CuAgB₂S₄ (I-4)
functional: vdW-DF-cx
calculated Eg (direct): 2.011 eV

Cr₂Pd₃Ir₃ (Fmmm)
functional: PET-OMat-S (machine-learned potential)
remark: without LO-TO splitting
highest phonon wavenumber at q = 0 (without LO–TO splitting): 251 1/cm

Ne (Fm-3m), at 4 GPa
functional: GW (G0W0 from HSE06)
calculated energy band gap: 20.79 eV
measured: Ne (fcc, Fm-3m) at ambient pressure: band gap = 21.69 eV

Sn4Mg4Te3Se5 (Cmm2)
functional: r2SCAN+rVV10
density: 4.533 g/cc
average nearest-neighbor distance ⟨dNN⟩: 2.700 Å
unit-cell parameter a: 8.928 Å
b-axis length: 9.114 Å
lattice parameter c: 12.15 Å
average nearest-neighbor distance at the 8-coordinate Mg site: 2.918 Å

C4H9N7 (P21/m), at 6 GPa
functional: r2SCAN+D3(BJ)
average volume per atom: 7.1 A^3/atom
measured: C4H9N7 (P21/m) at ambient pressure: volume = 9.42 Å³/atom (273 K, diffraction)

Ca₂Al₂S₅ (P-3m1)
functional: MN12-SX
calculated Eg (direct): 3.021 eV
hole effective mass (harmonic mean over directions): 0.805 mₑ

OsCl₂F₆ (R-3)
functional: OFR2
remark: doubtful: the average over energy may be far from the value at the Fermi level itself, and can even change the other way
N(E) within ~0.2 eV of EF: 0.828 states/eV per atom

Mg₂Hg₆S₅Se₃ (P3m1), +2.4% biaxial strain in the (11-20) plane, other dimensions held
functional: DFT-HSE06
calculated Eg (direct): 0.287 eV

VRu (Imma)
functional: DFT-PBEsol
N(E) within ~0.2 eV of EF: 0.896 states/eV per atom
mean magnitude of the group velocity on the Fermi surface: 3.654 10⁵ m/s

Mg₃Dy (Fm-3m)
functional: DFT-PBEsol
remark: not the ground state
unit-cell parameter a: 7.290 Å
density: 4.035 g/cc
average nearest-neighbor distance ⟨dNN⟩: 3.157 Å
measured: a = 7.296 Å (diffraction)

AmOBr, two-dimensional (2D) nanosheet
functional: PBEsol+U
ionization energy: 6.39 eV

Ti₂PtNiGe₂ (R3m)
functional: MACE-MPA-0 (machine-learned potential)
bulk modulus B0: 149 GPa

In7GaP5Sb3 (R3m)
functional: PET-MAD-S 1.6 (machine-learned potential)
bulk modulus B0: 56 GPa

Cs₂LiAlH₆ (Fm-3m)
functional: DSH
calculated energy band gap: 4.11 eV

Cu₂ZnGeTe₃Se (Amm2), Cm order with 42% unlike pairs
functional: DFT-r2SCAN
density: 5.839 g/cc
average nearest-neighbor distance ⟨dNN⟩: 2.504 Å
unit-cell parameter a: 8.361 Å
b-axis length: 8.400 Å
lattice parameter c: 11.77 Å

KNaSr2Cl6 (R3), +2.25% uniaxial strain along [11-20]
functional: PBEsol+D3(BJ)
effective mass of electrons: 0.43 mₑ

GaAl₃As₂P₂ (Pm)
functional: PBEsol+SOC
calculated Eg (direct): 1.285 eV

Ti4CoCu (P4/mmm), +1% biaxial strain in the (110) plane, other dimensions held
functional: DFT-PBEsol
N(E) within ~0.2 eV of EF: 0.658 states/eV per atom
spin polarization near the Fermi level: -0.58 %
maximum atom-resolved spin moment: 0.386 Bohr magnetons
strain energy Es: 2.593 meV atom⁻¹
average in-plane stress (σxx + σyy)/2 (tensile > 0): 3.061 GPa

PbInAsSe (R3m)
functional: DFT-r2SCAN
hole effective mass (harmonic mean over directions): 0.503 mₑ

MgAu5Ag2 (I4/mmm), -0.75% biaxial strain in the (100) plane
functional: PET-OMAD-S (machine-learned potential)
average volume per atom: 16.7 A^3/atom

GaBr₂I (C2/m), on the lattice of ScBr2I
functional: DFT-r2SCAN
hole effective mass (harmonic mean over directions): 1.317 mₑ

Au₂SnSb (P4/mmm), -1.6% uniaxial strain along [110]
functional: DFT (LDA)
N(E) within ~0.2 eV of EF: 0.440 states/eV per atom
mean magnitude of the group velocity on the Fermi surface: 11.53 10⁵ m/s

MnFe11Ir4 (Pm-3m), -0.8% biaxial strain in the (001) plane
functional: DFT-r2SCAN
density: 11.68 g/cc
average nearest-neighbor distance ⟨dNN⟩: 2.538 Å
shortest bond length from Ir to its first coordination sphere: 2.525 Å
d_max from Ir to its first coordination shell: 2.562 Å
strain perpendicular to the (001) plane: 1.041 %

Hf4MoSi3 (I4/mcm), +0.8% biaxial strain in the (110) plane
functional: DFT-r2SCAN
average volume per atom: 17.4 A^3/atom